Simulation summary

ordered AlP0.5As0.5 (110) (space group Pmn2_1), t_film = 10.2 Å by HSE06@PBE → computed bandgap 2.4 eV
ordered NbMoSe2.5S0.5 (space group Pm) by GFN1-xTB (tight binding) → computed bandgap 0.0 eV
cubic potassium silicofluoride (110), t_film = 11.4 Å by HSEsol → computed bandgap 9.0 eV; vs experiment: bulk K2SiF6 (Fm-3m): optical gap = 9.6 eV (powder, 7.3 K, exciton peak in synchrotron VUV luminescence excitation spectrum)
Sn2Ge6S3Se5 (space group Pm), sheet, 2 layers by HSE06@PBE → computed bandgap 1.4 eV
Al2 As3 Ga1 (100) (space group Imm2), t_film = 4.1 Å by DFT (LDA) → computed bandgap 1.9 eV
CsPbCl3 (cesium lead trichloride) (space group Amm2) by DFT-r2SCAN → computed bandgap 2.7 eV
Li1 Sb1 Te2 (10-10) (space group P-3m1), t_film = 7.4 Å by DFT-PBEsol → computed bandgap 0.9 eV
ThCr2Si2-type YIr2Si2 by DFT-r2SCAN → computed bandgap 0.0 eV; vs experiment: YIr2Si2 (P4/nmm): band gap = 0 eV (a metal, no gap)
Zr3Ru3V2Si (space group P-6) by PW91 → computed bandgap 0.0 eV
B2 N1 P1 (11-20) (space group R3m), t_film = 8.7 Å by HSE06@PBE → computed bandgap 1.2 eV
CaHfS3 (calcium hafnium sulfide) (space group R32) by HSE06@PBE → computed bandgap 2.8 eV
SrCu2O3 (space group Pmmn) by PBE+D3 → computed bandgap 0.0 eV
NiAs-type vanadium monophosphide by PW91 → computed bandgap 0.0 eV
ordered Cs0.5Rb0.5O (100) (space group Imm2), t_film = 6.3 Å by HSE06@PBE → computed bandgap 2.1 eV
MgSiO3 (magnesium metasilicate) (space group C2/m), (100)-oriented surface, t_film = 15.5 Å by HSE06@PBE → computed bandgap 5.1 eV; vs experiment: bulk MgSiO3 (enstatite, Pbca): band gap = 8.8 eV (300 K, normal-incidence specular reflectance)
Pb1 S1 Sn1 Te1 (space group R3m) by DFT-PBEsol (remark: doubtful: the gap is so narrow that the bands may be crossed or inverted) → computed bandgap 0.1 eV
α-cristobalite SiO2 (space group P41212), (100) surface, 5.0 Å film by DFT-HSE06 → computed bandgap 7.6 eV; vs experiment: bulk SiO2 (quartz, P3121): band gap = 9.0 eV (approximate)
ordered Ta0.25Nb0.75 (110) (space group Fm-3m), t_film = 7.0 Å by DFT-PBEsol → computed bandgap 0.0 eV
titania(B), (001)-oriented surface, t_film = 19.0 Å by DFT-PBE (remark: doubtful: the k-points may have missed a band edge, or a crossing of bands) → computed bandgap 2.6 eV; vs experiment: TiO2 (TiO2 (B), C2/m): band gap = 3.0 eV (n-type)
wurtzite GaP (space group P63mc), (11-20) surface, 5.8 Å film by GLLB-SC → computed bandgap 2.2 eV; vs experiment: GaP (wurtzite, P63mc): band gap = 2.13 eV (nanostructure, 4 K)
ordered SrZr0.5Ti0.5O3 (space group P4/mmm) by PBE0 → computed bandgap 4.5 eV
NiZnSn2 (space group P-3m1), (10-10) surface, 7.3 Å film by DFT-PBE → computed bandgap 0.0 eV
rock-salt lead sulphide by HSEsol → computed bandgap 0.6 eV; vs experiment: band gap = 0.4 eV (bulk)
orthorhombic copper germanium selenide (100) (space group Imm2), t_film = 6.0 Å by DFT-PBE → computed bandgap 0.0 eV; vs experiment: bulk Cu2GeSe3 (Imm2): band gap = 0.8 eV (thermal gap)
Heusler Co2MnSi by DFT-PBE → computed bandgap 0.0 eV; vs experiment: band gap = 0 eV (full-Heusler, metallic, no gap)
BaSiN2 (space group Cmce), (001) surface, 11.5 Å film by HSE06@PBE → computed bandgap 3.0 eV; vs experiment: bulk BaSiN2 (Cmce): optical gap = 4.1 eV (roughly, at an unstated temperature)
Al1 Bi1 La1 O6 Sc1 (space group I-4) by DFT-PBEsol → computed bandgap 2.3 eV
ordered Sc0.75Ga0.25N (100) (space group I4/mmm), t_film = 6.7 Å by DFT-HSE06 → computed bandgap 2.2 eV
M'-yttrium orthotantalate (space group P2/c) by DFT-PBE → computed bandgap 4.1 eV; vs experiment: optical gap = 5.1 eV (at an unstated temperature, from absorption and luminescence, on a powder)
ZrO2 (zirconium oxide) (space group P4_2/nmc), (100)-oriented surface, t_film = 9.0 Å by HSE06@PBE → computed bandgap 4.9 eV; vs experiment: bulk ZrO2 (tetragonal, P42/nmc): band gap = 5.8 eV
ordered TaW0.5Mo0.5S4 (space group Cm) by PBE+D3(BJ) → computed bandgap 0.0 eV
ordered Mg0.5Cd0.5Cl2 (space group P2/c), 2D slab, layer count 1 by DFT (LDA) → computed bandgap 4.1 eV